With r2SCAN+D3(BJ), we obtain for ordered In<sub>0.5</sub>Ga<sub>0.5</sub>AlO<sub>3</sub> in R3m, rhombohedral an atomic volume of 10.2 Å³ per atom.
Calculations on CuAu-ordered GaAlN2 in P-4m2 (+2.25% shear strain between [100] and [001]) with DFT-r2SCAN yield a calculated band-gap energy of 3.33 eV.
With PET-OMAD-S (machine-learned potential), we obtain for La<sub>3</sub>Y in Pm-3m, cubic a formation energy from the elements of 0.06 eV/atom.
Calculations on SrAlInSnO6 in R3 with Hartree-Fock (remark: doubtful: it includes the strain energy of another functional's geometry) yield a ΔH<sub>mix</sub> relative to SrIn<sub>2</sub>SnO<sub>6</sub> (R-3) and SrAl<sub>2</sub>SnO<sub>6</sub> (R-3) of 33.80 meV/atom.
Calculations on Pt2AgZn in P4/mmm (at 6 GPa) with HISS yield a calculated band-gap energy of 0.00 eV.
Calculations on RuIr in P4/mmm with DFT (LDA) yield a bulk modulus B of 391 GPa.
With PET-OMAD-S (machine-learned potential), we obtain for BaMgBiF in P4/nmm, tetragonal (remark: without LO-TO splitting) a top zone-centre optical mode of 258 cm^-1.
With HSEsol+SOC, we obtain for MgZr2Zn in P4mm an atomic volume of 20.3 Å³ per atom.
With DFT (LDA), we obtain for NiSe in Fm-3m an atomic volume of 14.3 Å³ per atom. In the lab, NiSe (P63/mmc) shows a volume of 15.51 Å³/atom (diffraction).
Calculations on LaGaAl in P-6m2, hexagonal with vdW-DF3-opt1 yield a formation energy from the elements of -0.61 eV/atom.
Calculations on HgInGaTe<sub>4</sub> in I-4, tetragonal with DFT-PBEsol yield a lowest optical phonon frequency at Γ (imaginary shown as negative) of 40.01 cm^-1.
With r2SCAN+D3(BJ), we obtain for orthorhombic CuTe ((001) plane strained biaxially by +4.5%) a maximum first-shell bond length around tellurium of 2.648 Å and a perpendicular strain ε<sub>⊥</sub> along the (001) normal of -5.401 %.
Calculations on K$_{2}$RbH$_{3}$ in No. 71 with DFT-r2SCAN (remark: doubtful) yield a m<sub>e</sub>* of 0.54 m_0.
Calculations on Ti<sub>2</sub>S in P-3m1, trigonal with PBEsol+DMFT yield a highest long-lived on-site d-electron moment in the paramagnetic (PM) phase of 0.074 μB, a maximum instantaneous local moment of a d shell of 1.625 μB and a quasiparticle mass enhancement 1/Z of 1.192.
With DFT-PBEsol, we obtain for LaZnAl<sub>2</sub>Si in I4mm, tetragonal a second-order elastic constant C<sub>33</sub> of 127.2 GPa, a second-order elastic constant C<sub>44</sub> of 56.27 GPa, a free-carrier plasma energy averaged over all directions of 5.001 eV, a ħω_p,ab of 4.622 eV, an unscreened plasma frequency along c of 5.683 eV and a directionally averaged resistivity–mean free path product of 12.48 10⁻¹⁶ Ω m².
Calculations on BaCdCu in P-6m2 with DFT-r2SCAN yield a density of states within about 0.2 eV of the Fermi energy of 0.674 states/eV per atom, a ⟨v<sub>F</sub>⟩ of 5.303 10⁵ m/s, a free-carrier plasma energy averaged over all directions of 4.692 eV, a ħω_p,ab of 5.076 eV, an unscreened plasma frequency along c of 3.808 eV and a directionally averaged resistivity–mean free path product of 15.27 10⁻¹⁶ Ω m².
With DFT-PBEsol, we obtain for ordered Ta<sub>0.5</sub>Nb<sub>0.5</sub>Mo<sub>3</sub> in P4/mmm, tetragonal ((100) plane strained biaxially by +1%) (remark: without LO-TO splitting) a top zone-centre optical mode of 260 cm^-1.
With DFT-HSE06, we obtain for BNbO<sub>4</sub> in I4<sub>1</sub>/amd, tetragonal a calculated lowest direct band-gap energy E<sub>dir</sub> of 4.268 eV.
Calculations on Mg<sub>2</sub>AuAg in P4/mmm, tetragonal with DFT-PBEsol yield a room-temperature resistivity of 5.0 μΩ-cm.
Calculations on LuSbO<sub>4</sub> in C2/m, monoclinic with DFT-r2SCAN yield a low-frequency dielectric constant of 9.6.
Calculations on ordered Sn<sub>0.5</sub>Si<sub>0.5</sub>O<sub>2</sub> in I-4, tetragonal ((001) plane strained biaxially by +4.5%) with DFT-PBEsol yield an atomic volume of 18.7 Å³ per atom.
Calculations on GeSi<sub>5</sub> in Imm2, orthorhombic with DFT-HSE06 yield a calculated lowest direct band-gap energy E<sub>dir</sub> of 1.674 eV.
Calculations on SrRh<sub>2</sub>As<sub>2</sub> in P3<sub>2</sub>21, trigonal with HLE17 yield a density of states within about 0.4 eV of the Fermi energy of 0.377 states/eV per atom.
With GLLB-SC, we obtain for wurtzite-kesterite Ag<sub>2</sub>ZnSnS<sub>4</sub> ((001) plane strained biaxially by +0.75%) a calculated band-gap energy of 1.80 eV.
Calculations on Cs<sub>2</sub>SrSn<sub>2</sub>Se<sub>2</sub>S<sub>2</sub> in C2/m, monoclinic with TASK yield a m<sub>e</sub>* of 0.54 m_0.
Calculations on SiGe4C in P3m1 (+2.25% uniaxial strain along [1-100]) with HISS yield a total energy per atom referenced to zero strain of 4.637 meV/atom and a uniaxial stress (+ tensile, − compressive) of 3.622 GPa.
Calculations on KNa<sub>2</sub>BP<sub>2</sub> in I4/mmm, tetragonal with PET-OMat-S (machine-learned potential) (remark: without LO-TO splitting) yield a top zone-centre optical mode of 1125 cm^-1.
With DFT-r2SCAN, we obtain for SiO<sub>2</sub> in P2<sub>1</sub>/c, monoclinic an atomic volume of 14.3 Å³ per atom. In the lab, SiO2 (P3221) shows a volume of 12.56 Å³/atom (diffraction).
With PET-OMat-S (machine-learned potential), we obtain for Sc<sub>3</sub>HfCu<sub>2</sub> in P4/mmm, tetragonal an atomic volume of 19.1 Å³ per atom.
With PET-OMAD-S (machine-learned potential), we obtain for BaCa3Be2N4 in Amm2 a polycrystalline transverse sound velocity of 2.967 km/s and a Debye temperature from elastic constants of 394.1 K.
With DFT-PBEsol, we obtain for SnGeSi in P3m1 (+2% biaxial strain in the (0001) plane) a density of states within about 0.2 eV of the Fermi energy of 0.052 states/eV per atom, a total energy per atom referenced to zero strain of 8.598 meV/atom and a half-trace of the in-plane stress tensor (compression negative) of 2.612 GPa.
Calculations on Ta<sub>2</sub>InC in R3m, rhombohedral with PET-OMat-S (machine-learned potential) yield a lowest optical phonon frequency at Γ (imaginary shown as negative) of 87.59 cm^-1.